Task: estimate the HSEsol result for Pd8AgCs15I16Cl32 [C2, No. 5].
Answer: calculated band gap Eg 1.82 eV

Q: What does DD-r2SCANH with spin-orbit coupling give for LaTeI [Pnma, No. 62]?
A: The calculated band gap Eg is 2.90 eV.

In experiments on Ga2SrO4 (phase not stated), the optical gap is 4.7 eV (optical absorption).
Task: estimate the G0W0 with spin-orbit coupling result for Ga2SrO4 [Pnma, No. 62].
Answer: calculated band gap Eg 5.22 eV

Q: What does r²SCAN give for Ta3RuY12O28 [P2, No. 3]?
A: The calculated band gap Eg is 1.50 eV.

Task: estimate the r2SCANh result for TlCaSn2S6O24 [R3, No. 146].
Answer: calculated band gap Eg 2.70 eV

Task: estimate the HSE06 result for SrBON [R3c, No. 161].
Answer: calculated band gap Eg 4.73 eV

In the lab, SnBaS2 (monoclinic, P21/c) shows a band gap of 2.4 eV.
Q: What does HSE06 give for SnBaS2 [R-3, No. 148]?
A: The calculated band gap Eg is 2.99 eV.

Task: estimate the HSE06 result for KBa5B3O9Te [I4/mcm, No. 140].
Answer: calculated band gap Eg 2.26 eV

Experiment gives Hf3N4 (cubic (c-Hf3N4), I-43d) a band gap of 1.8 eV.
Q: What does HSE06 give for Hf3N4 [I-43d, No. 220]?
A: The calculated band gap Eg is 2.90 eV.

Q: What does HSE06 give for KGaO2 [I-42d]?
A: The calculated band gap Eg is 4.84 eV.

Q: What does HSE06 give for Hf2O3Se [P2_1/c, No. 14]?
A: The calculated band gap Eg is 2.69 eV.

Task: estimate the HSE06+D3 result for Cs4Ca3As2S2 [Cccm].
Answer: calculated band gap Eg 2.70 eV

Q: What does HSE06 give for SnCs4GeSi2 [C2/c, No. 15]?
A: The calculated band gap Eg is 1.41 eV.

In the lab, Lu2Si2O7 (C2/m) shows an optical gap of 7.15 eV (10 K, exciton peak in synchrotron VUV luminescence excitation).
Q: What does HSE06 give for Lu2Si2O7 [P4_12_12, No. 92]?
A: The calculated band gap Eg is 7.03 eV.

Q: What does GW (G0W0 from r2SCAN) give for CaSrS2 [R-3m, No. 166] (start: r²SCAN)?
A: The calculated band gap Eg is 4.34 eV.

Q: What does r²SCAN give for Sn4AgPt3 [P-3m1, No. 164]?
A: The calculated band gap Eg is 0.00 eV.

Task: estimate the HSE06 result for Li3B13N14 [Pm, No. 6].
Answer: calculated band gap Eg 0.86 eV

Q: What does HSE06 give for AlSi12C12NH [P-3m1, No. 164]?
A: The calculated band gap Eg is 0.90 eV.

As measured, PbO (phase not stated) has a band gap of 2.8 eV.
Task: estimate the HSE06 result for PbO [P6_3mc, No. 186].
Answer: calculated band gap Eg 2.28 eV

Q: What does HSE06 give for ZnLiAsS4 [I-4, No. 82]?
A: The calculated band gap Eg is 3.12 eV.

Q: What does HSE06 give for GaIn3O6 [Pmmn, No. 59]?
A: The calculated band gap Eg is 2.71 eV.

Task: estimate the DD-r2SCANH with spin-orbit coupling result for WLa2O6 [Ccce, No. 68].
Answer: calculated band gap Eg 5.50 eV

Task: estimate the r²SCAN result for MgB2C2 [Pnnm, No. 58].
Answer: calculated band gap Eg 1.58 eV

Task: estimate the r²SCAN result for AgIn7Ge7O24(SO4) [P1].
Answer: calculated band gap Eg 0.38 eV

Task: estimate the HSE06 result for Nb8Sn3SrO24 [C2, No. 5].
Answer: calculated band gap Eg 2.82 eV

Q: What does HSE06 give for Th7GdLaPb7Cl48 [P1, No. 1]?
A: The calculated band gap Eg is 4.98 eV.

Q: What does r²SCAN give for HgRh2Mg2 [Cmcm, No. 63]?
A: The calculated band gap Eg is 0.00 eV.

Q: What does HSE06 give for PbCa4O5 [I4/m, No. 87]?
A: The calculated band gap Eg is 3.48 eV.

Q: What does DD-r2SCANH with spin-orbit coupling give for Al4Zn4Mg3Cu5LiSe16 [P1, No. 1]?
A: The calculated band gap Eg is 2.32 eV.

Task: estimate the r²SCAN result for Pt2FeV3 [P4/mmm, No. 123].
Answer: calculated band gap Eg 0.00 eV

Q: What does HSE06 give for Hf2O3S [P4/nmm, No. 129]?
A: The calculated band gap Eg is 3.08 eV.

Task: estimate the r²SCAN result for Ru3Th [P6_3/mmc, No. 194].
Answer: calculated band gap Eg 0.00 eV